formula & symmetry & system & method & remark & result & experiment \\
\hline
Ni$_{2}$HfGa intermetallic & #194 & - & revTPSS & - & calculated band gap 0.00 eV & - \\
KS$_{4}$ (potassium sulfide) & #5 & - & r2SCAN+rVV10 & - & magnetic moment 0.00 μB per atom & - \\
Ca7Mn8Si17O48 & P1 & - & r2SCAN+U & - & calculated least direct gap 3.32 eV & - \\
LaHf$_{2}$N$_{3}$ (lanthanum hafnium nitride) & #71 & - & DFT-PBEsol & - & density 10.66 g/cm³; energy above competing phases 66 meV/atom; states at Fermi level 0.27 per eV per atom & - \\
EuCoP & P63/mmc & - & DFT-r2SCAN & - & calculated band gap 0.00 eV & - \\
LiCoC$_{4}$O$_{4}$ & #215 & - & DFT-HSE06 & - & calculated band gap 5.39 eV & - \\
In$_{2}$GaAlO$_{6}$ (indium gallium aluminum oxide) & #187 & - & the study of doping limits (r2SCAN, against HSE06's band edges) & - & p-type doping limit above the valence-band top 1.01 eV; n-type doping limit below the conduction-band bottom -1.11 eV & - \\
CaScHf$_{2}$N$_{4}$ (calcium scandium hafnium nitride) & #194 & - & DFT-r2SCAN & - & volume 12.2 Å³ per atom & - \\
NaHf$_{2}$Te$_{3}$ (sodium hafnium telluride) & #187 & - & DFT-r2SCAN & - & formation energy -0.83 eV per atom & - \\
Sc$_{2}$Hf$_{3}$Ge$_{4}$ (scandium hafnium germanide) & #62 & (001) slab & DFT-r2SCAN & - & surface energy 1.68 J/m² & - \\
Ta$_{2}$WC$_{2}$ (tantalum tungsten carbide) & #62 & - & DFT-r2SCAN & - & magnetic moment 0.00 μB per atom & - \\
Sc3Ru4Bi & Im-3m & - & r2SCAN+rVV10 & - & magnetic moment 0.00 μB per atom & - \\
LaZr$_{3}$N$_{5}$ (lanthanum zirconium nitride) & #10 & - & DFT-r2SCAN & - & calculated band gap 0.00 eV & - \\
HgZn$_{2}$BeTe$_{4}$ (mercury zinc beryllium telluride) & #121 & (110) slab & r2SCAN+rVV10 & - & surface energy 0.42 J/m² & - \\
C$_{3}$S$_{2}$ & #64 & H interstitial ($\mathrm{H_{i}}$) & r2SCAN+rVV10, against HSE06's band edges & - & defect's deepest level, from the nearer band edge 1.20 eV; defect's donor level, below the conduction-band bottom 1.23 eV; defect's acceptor level, above the valence-band top 1.65 eV; formation energy of interstitial H⁺ at the valence-band top 0.36 eV & - \\
Cd$_{11}$Zn$_{4}$InPTe$_{15}$ & #8 & - & HSEsol & - & calculated band gap 1.51 eV & - \\
Cu3Sc2AlO6 & R-3c & - & DFT-r2SCAN & - & hole mass in the heaviest direction 6.74 mₑ; holes' distance to the next band at their edge 0.00 eV; holes' least distance to the next band, among the states near their edge 0.00 eV; distance from the holes' edge to the other spin's 0.00 eV & - \\
PbCu6MnW8O32 & P1 & - & r2SCAN+U & - & density 7.93 g/cm³; energy above competing phases 31 meV/atom & - \\
Ga$_{2}$S$_{3}$ (gallium sulfide) & #122 & (112) slab & DFT-r2SCAN & - & surface energy 0.41 J/m² & - \\
Fe$_{2}$RhBO$_{6}$ & #33 & - & r2SCAN+U & - & free energy of adsorbed OH 0.39 eV; overpotential of oxygen evolution 0.29 V; free energy of the step from OH to O 1.52 eV & - \\
Na$_{3}$BO$_{3}$ & #176 & - & DFT-HSE06 & - & calculated band gap 4.38 eV & - \\
NaBa$_{7}$Bi$_{3}$Te$_{3}$ (sodium barium bismuth telluride) & #146 & - & r2SCAN+rVV10 & - & formation energy -1.50 eV per atom & - \\
LiPt$_{2}$Al intermetallic & #225 & (110) slab & DFT-r2SCAN & - & adsorption energy of whole CO2 in r2SCAN -0.78 eV & - \\
SrGa$_{2}$B$_{2}$O$_{7}$(001) surface & #63 & - & DFT-r2SCAN & - & surface energy 1.05 J/m² & - \\
NaYS$_{2}$ (sodium yttrium sulfide) & #166 & - & DFT-r2SCAN & - & formation energy -2.15 eV per atom & - \\
Ba$_{2}$Si$_{3}$O$_{8}$ & #14 & - & DFT-r2SCAN & - & volume 15.8 Å³ per atom & volume = 15.64 Å³/atom (diffraction) \\
Li$_{3}$V(SO$_{4}$)$_{3}$ & #2 & - & DFT-r2SCAN & with most of the surface rearranged & mean surface energy of the equilibrium shape 0.37 J/m²; share of the equilibrium shape on its main form of face 35 %; flatness of the equilibrium shape 1.31 & - \\
La2YO4 & R-3m & - & DFT-r2SCAN & - & density 6.42 g/cm³; cohesive energy 6.71 eV/atom; states at Fermi level 0.322 per eV per atom & - \\
CrVO4-type GaPO4 & Cmcm & ion: H, by: interstitial, directions: 1 & HSE06 (on a learned potential's structures, which DFT didn't relax again where its forces were small, with any size correction from that potential's own relaxations, and in HSE06's lattice) & - & migration barrier for interstitial H along the easiest path, by HSE06 0.18 eV & - \\
Li$_{2}$CaZr$_{2}$N$_{4}$ (lithium calcium zirconium nitride) & #166 & (0001) slab & DFT-r2SCAN & - & surface energy 0.55 J/m² & - \\
Mg$_{13}$Cd$_{4}$In$_{2}$Te$_{18}$ (magnesium cadmium indium telluride) & #25 & - & DFT-r2SCAN & - & density 4.32 g/cm³; energy above competing phases 55 meV/atom; cohesive energy 2.79 eV/atom & - \\
GeTe$_{3}$(111) surface & #25 & - & r2SCAN+rVV10 & - & surface energy 0.34 J/m² & - \\